Calculated properties

| Compound | Symmetry | System | lab value | Functional | Remark | Result |
|---|---|---|---|---|---|---|
| marcasite-type osmium diphosphide | Pnnm | - | volume 14.64 Å³/atom (diffraction) | DFT-HSE06 | - | volume per atom 14.5 A^3/atom |
| K2Mn(SO4)2·2H2O | P-1 | - | - | PBE+U | - | unit-cell edge length a 6.671 Å; b-axis lattice constant 7.580 Å; unit-cell edge length c 10.881 Å; α 72.61 degrees; β 73.81 degrees; unit-cell parameter γ 69.00 degrees |
| α-sodium tetraborate | - | - | volume 10.13 Å³/atom (diffraction) | DFT-PBEsol | - | volume per atom 11.4 A^3/atom |
| beta-germanium nitride | - | - | - | DFT-HSE06 | - | volume per atom 12.3 A^3/atom |
| Sr-122 (SrFe2As2) | I4/mmm | - | volume 19.04 Å³/atom (diffraction) | vdW-DF2 | - | volume per atom 21.0 A^3/atom |
| rock salt sodium fluoride | Fm-3m | - | longitudinal speed of sound 5.67 km/s (298 K), transverse speed of sound 3.33 km/s (cubic, single crystal, 298 K), Debye temperature 492 K (cubic, single crystal) | vdW-DF-cx | - | vL 5.60 km s⁻¹; speed of sound (shear) 3.38 km s⁻¹; characteristic Debye temperature Θ 474 K |
| olivine cobalt orthosilicate | - | - | formation enthalpy -353 kcal/mol (single crystal, 298 K) | r2SCAN+rVV10 | - | formation energy per atom -1.96 eV atom⁻¹ |
| iridium diselenide (IrSe2) | Pnma | - | volume 19.35 Å³/atom (diffraction) | r2SCAN-L | - | volume per atom 20.2 A^3/atom |
| chalcopyrite zinc germanium arsenide | - | with r2SCAN cell and atomic positions | band gap 1.15 eV (chalcopyrite, at Γ) | LC-ωPBE | - | theoretical smallest valence-to-conduction band separation at the same k-point 5.23 eV |
| praseodymium iron phosphide PrFe4P12 | Im-3 | - | volume 14.03 Å³/atom (diffraction) | DFT-PBE | - | volume per atom 14.1 A^3/atom |
| barium tin sulfide BaSnS2 | P2_1/c | - | a = 6.092, b = 12.162, c = 6.246 Å (monoclinic, P21/c setting, powder XRD, on the paper's own axes) | DFT (LDA) | - | unit-cell edge length a 5.988 Å; b-axis lattice constant 11.826 Å; unit-cell edge length c 6.129 Å; β 97.66 degrees |
| CdCl2-type nickel iodide | - | - | - | DFT-PBE | in its own antiferromagnetic order | total magnetic moment per atom 0.00 Bohr magnetons per atom |
| HoRh | Pm-3m | - | formation enthalpy -0.904 eV/atom (298 K, high temperature calorimetry) | LAK | - | formation energy per atom -0.94 eV atom⁻¹ |
| iron vanadium oxide FeV2O4 | Fd-3m | - | - | HSE06+D3, Reuss's bound, as under hydrostatic pressure | D3 may have made this false | incompressibility 168 GPa |
| cesium silver antimony chloride double perovskite | Fm-3m | r2SCAN+rVV10 optimized structure | - | HLE17 | - | theoretical electronic band gap 2.18 eV |
| ZnCr2O4 | Fd-3m | - | - | B3LYP | - | ε∞ 4.47 |
| bismuth iron molybdate (Bi3FeMo2O12) | C2/c | - | - | B3LYP | - | theoretical smallest valence-to-conduction band separation at the same k-point 3.84 eV |
| eta-carbide-type Ti4Ni2O | - | - | - | revTPSS | - | spin moment of titanium 0.15 Bohr magnetons; spin moment of nickel 0.09 Bohr magnetons |
| Ba(IO3)2·H2O | C2/c | - | formation enthalpy -1337 kJ/mol for Ba(IO3)2(H2O) (monoclinic, 298 K) | RPBE | - | formation energy per atom -0.91 eV atom⁻¹ |
| nickel orthoborate (Ni3(BO3)2) | Pnnm | - | - | DFT-HSE06 | - | formation energy per atom -1.97 eV atom⁻¹ |
| gadolinium dicarbide (GdC2) | I4/mmm | - | a = 3.718, c = 6.275 Å (α, tetragonal CaC2 type) | DFT-r2SCAN | - | unit-cell edge length a 3.723 Å; unit-cell edge length c 6.266 Å |
| spinel trinickel tetrasulfide | - | - | - | r2SCAN0 | - | spin moment of nickel 1.62 Bohr magnetons |
| triiron silicide (Fe3Si) | Fm-3m | - | ordered moment 2.15 μB (Cu2MnAl type, for Fe, Fe II site) | r2SCAN+rVV10 | - | spin moment of iron 2.64 Bohr magnetons |
| rock-salt NaBr | Fm-3m | - | C44 10.15 GPa (NaCl type, single crystal, 298 K, adiabatic) | rev-vdW-DF2 | - | elastic stiffness constant C33 47.1 GPa; elastic stiffness constant C44 10.1 GPa; elastic stiffness constant C66 10.1 GPa |
| hexagonal rhenium diboride | P6_3/mmc | - | volume 9.08 Å³/atom (diffraction) | r2SCAN0 | - | volume per atom 8.9 A^3/atom |
| kagome Fe3Sn2 | R-3m | - | - | PBE0 | - | formation energy per atom 0.00 eV atom⁻¹ |
| Sb5O7I | P2_1/c | - | volume 19.20 Å³/atom (diffraction) | r2SCAN+D4 | - | volume per atom 19.3 A^3/atom |
| K2Si4O9 | P63/m | - | volume 12.00 Å³/atom (diffraction) | SCAN | - | volume per atom 12.0 A^3/atom |
| L12 LuPt3 | Pm-3m | - | - | optB88-vdW | - | total magnetic moment per atom 0.00 Bohr magnetons per atom |
| luberoite (Pt5Se4) | - | - | formation enthalpy -63.4 kcal/mol (298 K) | MACE-MPA-0 (a learned potential that was trained on PBE), at its own relaxed structure and not DFT's | - | formation energy per atom -0.31 eV atom⁻¹ |
| 1T-hafnium ditelluride | P-3m1 | - | a = 3.951, c = 6.658 Å | r2SCAN0 | - | unit-cell edge length a 4.014 Å; unit-cell edge length c 7.015 Å |
| CsCl-type cesium bromide | Pm-3m | - | Debye temperature 148 K | DFT-HSE06 | - | characteristic Debye temperature Θ 126 K |